Simulation summary

With r2SCAN meta-GGA, we obtain for tetragonal BaCuPSe4 (I-4, No. 82) an average volume per atom of 30.0 Å3/atom.
Calculations on kesterite Cu2ZnSnSe4 (I-4, No. 82) with PET-OMat-S+D3(BJ) (machine-learned potential) yield an average volume per atom of 22.9 Å3/atom. In the lab, Cu2ZnSnSe4 (I-42m) shows a volume of 22.93 Å³/atom (diffraction).
Calculations on RbTlSc2S4 (P-6m2) with GAM yield an average volume per atom of 24.8 Å3/atom.
Calculations on NaAlSe2 (I-42d) (-1.6% uniaxial strain along [110]) with PET-OMat-S+D3(BJ) (machine-learned potential) (remark: doubtful: it relaxed to a cell whose proportions differ from the given one's by over 8%) yield an average volume per atom of 25.0 Å3/atom. When unstrained NaAlSe2 (C2/c) is measured, the volume is 24.88 Å³/atom (diffraction).
Calculations on MgHg2ZnTe4 (Pmm2) with r2SCAN meta-GGA yield an average volume per atom of 33.2 Å3/atom.
With PET-OMat-S (machine-learned potential), we obtain for rhombohedral ordered PbS0.25Te0.75 (R-3m, No. 166) (12% unlike-species pairs, R3m ordering) an average volume per atom of 33.2 Å3/atom.
With r2SCAN meta-GGA, we obtain for orthorhombic Hf2WNi4Ge4 (hafnium tungsten nickel germanide) (Immm, No. 71) an average volume per atom of 14.2 Å3/atom.
With r2SCAN+D3(BJ), we obtain for rhombohedral COS (R3m, No. 160) (3 GPa) an average volume per atom of 16.8 Å3/atom.
With PET-OMat-S (machine-learned potential), we obtain for trigonal intermetallic Au3AgIn2 (P3m1, No. 156) an average volume per atom of 20.3 Å3/atom.
Calculations on BaSr2O3 (C2/c) with MACE-MPA-0 (machine-learned potential) yield an average volume per atom of 19.0 Å3/atom.
With HSE06 hybrid DFT, we obtain for tetragonal BaZnBiSb (barium zinc bismuth antimonide) (I4/mmm, No. 139) an average volume per atom of 31.3 Å3/atom.
With HSE06 hybrid DFT, we obtain for monoclinic K2TeBr4I2 (C2/m, No. 12) (ε_biax = -1% in the (010) plane) an average volume per atom of 38.9 Å3/atom.
With DFT (PBEsol), we obtain for orthorhombic Ta2CoIrGe2 (tantalum cobalt iridium germanide) (Pmc21, No. 26) (ε_biax = +1.2% in the (100) plane) an average volume per atom of 14.7 Å3/atom.
Calculations on tetragonal Cr3C2 (chromium carbide) (P4/mbm, No. 127) with DFT (PBEsol) yield an average volume per atom of 8.2 Å3/atom. Experimentally, Cr3C2 (Pnma) has a volume of 8.98 Å³/atom (diffraction).
Calculations on MgTaCo2 (Fm-3m) with r2SCAN meta-GGA yield an average volume per atom of 13.5 Å3/atom.
Calculations on hexagonal MnFeGe with MACE-MPA-0 (machine-learned potential) yield an average volume per atom of 12.5 Å3/atom.
With PET-OMat-S+D3(BJ) (machine-learned potential), we obtain for rhombohedral SiCl3 (R-3, No. 148) (1.5 GPa) an average volume per atom of 25.6 Å3/atom.
Calculations on trigonal Mg3Pb3Se5Te (P3m1, No. 156) with DFT (PBEsol) yield an average volume per atom of 32.3 Å3/atom.
With MS0, we obtain for Ti2ZnN (P63/mmc) an average volume per atom of 13.0 Å3/atom.
Calculations on tetragonal ordered Mg0.5Cd0.5Te (P-4m2, No. 115) with r2SCAN meta-GGA yield an average volume per atom of 34.5 Å3/atom.
Calculations on LaPtAu2 (C2/c) (at 4.5 GPa) with AM05 yield an average volume per atom of 20.3 Å3/atom.
Calculations on monoclinic intermetallic PdNi4 (C2/m, No. 12) with SevenNet-l3i5 (machine-learned potential) yield an average volume per atom of 11.9 Å3/atom.
With DFT (PBEsol), we obtain for monoclinic In2Ga2P2AsSb (C2, No. 5) an average volume per atom of 25.3 Å3/atom.
Calculations on SmPt2Zn2 (P4/mmm) (+0.8% biaxial strain in the (110) plane) with DFT (PBEsol) yield an average volume per atom of 18.8 Å3/atom.
With DFT (PBEsol), we obtain for orthorhombic RuCoNiCu2Al5 (Amm2, No. 38) (uniaxial strain ∥ [001]: -2.4%) an average volume per atom of 12.2 Å3/atom.
Calculations on Mo5Ge3 (I4/mcm) (+1.5% uniaxial strain along [001]) with DFT (PBEsol) yield an average volume per atom of 14.9 Å3/atom.
Calculations on BaVS3 (Pm-3m) (at 2 GPa) with r2SCAN meta-GGA (remark: doubtful) yield an average volume per atom of 20.9 Å3/atom. When BaVS3 (P63/mmc) at ambient pressure is measured, the volume is 21.97 Å³/atom (diffraction).
With r2SCAN meta-GGA, we obtain for tetragonal Ni9Al2Si (nickel aluminum silicide) (P4/mmm, No. 123) (6 GPa) an average volume per atom of 10.5 Å3/atom.
With DFT (PBEsol), we obtain for tetragonal Co4Si5 (cobalt silicide) (I4/mmm, No. 139) an average volume per atom of 11.0 Å3/atom.
Calculations on CoNi3Si4 (Pmc21) (-3% biaxial strain in the (001) plane) with GFN1-xTB (tight binding) (remark: doubtful: it relaxed to a cell whose proportions differ from the given one's by over 8%) yield an average volume per atom of 12.9 Å3/atom.
Calculations on bromoform (CHBr3) (P63, No. 173) (4 GPa) with PET-OMat-S+D3(BJ) (machine-learned potential) yield an average volume per atom of 19.2 Å3/atom.
With TM, we obtain for ScSb (P213) an average volume per atom of 22.9 Å3/atom. Experiment gives ScSb (Fm-3m) a volume of 25.14 Å³/atom (diffraction).